Within DD-r2SCANH with spin-orbit coupling, α-BaCu2S2 is found to have a theoretical band gap of 2.13 eV. In experiments on it, the band gap is 2.3 eV (α).

Within DFT (r2SCAN), K3NaH4 (potassium sodium hydride) (space group No. 221) is found to have a bulk modulus of 16 GPa.

CsAsSO6 (space group No. 11) was studied in hybrid DFT (HSE06), where its theoretical band gap equals 5.13 eV.

Within hybrid DFT (HSE06), Na2NiSe2 (sodium nickel selenide) (space group No. 36) is found to have a theoretical least direct gap of 2.46 eV.

Within G0W0@r2SCAN, BiHgO2I (space group No. 11) (start: r²SCAN) is found to have a least direct gap by G0W0 from r2SCAN of 2.80 eV and an excess of the least direct gap over the band gap by G0W0 from r2SCAN of 0.08 eV.

Rb2PtSe5 (rubidium platinum selenide) (space group No. 11) was studied in r2SCAN+rVV10, where its magnetic moment equals 0.00 μB per atom.

Within DFT-PBE, ScCo3B2 (space group P6/mmm) is found to have a formation energy of -0.55 eV per atom.

antiperovskite Ca3GeN was studied in DFT-PBE, where its bulk modulus equals 56 GPa.

Al3VO6 (aluminum vanadium oxide) (space group No. 2) was studied in r2SCAN+U, where its largest atomic moment equals 1.49 μB and its lead of parallel spins over the best other order equals -17.9 meV per magnetic atom.

Within DFT (r2SCAN), Ba2AuUO6 (barium gold uranium oxide) (space group No. 87) is found to have a magnetic moment of 0.00 μB per atom.

Sr2FeO3Cl (space group P4/nmm) was studied in r2SCAN+U+rVV10, where its volume equals 15.6 Å³ per atom. Experiment gives it a volume of 15.72 Å³/atom (diffraction).

La2Be2TiO7 (lanthanum beryllium titanium oxide) (space group No. 113) was studied in a learned potential, harmonic, on a structure that the potential relaxed and DFT didn't, where its lowest optical phonon at Γ (negative if imaginary) by a learned potential equals 96 cm⁻¹, its highest phonon at Γ without the LO shift by a learned potential equals 960 cm⁻¹, its lowest phonon among the waves that double the cell (negative if imaginary) by a learned potential equals 70 cm⁻¹, its most imaginary phonon (negative, or 0 if there is none) by a learned potential equals 0 cm⁻¹, its top of the phonon spectrum by a learned potential equals 1012 cm⁻¹ and its mean phonon frequency by a learned potential equals 418 cm⁻¹.

Within HSEsol, FrTaCl6 (francium tantalum chloride) (space group No. 148) is found to have a volume of 30.5 Å³ per atom.

intermetallic AgAu2Sn2 (space group No. 164) (nonmagnetic calculation) was studied in DFT (r2SCAN), where its theoretical band gap equals 0.00 eV.

Within DFT (r2SCAN), Na4BiAlO6 (sodium bismuth aluminum oxide) (space group No. 5) is found to have a volume of 11.5 Å³ per atom.

MgP2O4F4 (space group I-4) was studied in r2SCAN+rVV10, where its formation energy equals -2.79 eV per atom.